Simulation summary

Measurements on CrO2 (P42/mnm) find a volume of 9.50 Å³/atom (diffraction). At the DFT-PBE level, fluorite-type chromium dioxide (Fm-3m) shows an atomic volume of 9 A^3/atom.
According to DFT-PBEsol, Tl3NbSe4 (I-43m) has a harmonic average of the effective mass of holes over crystal directions of 0.624 mₑ.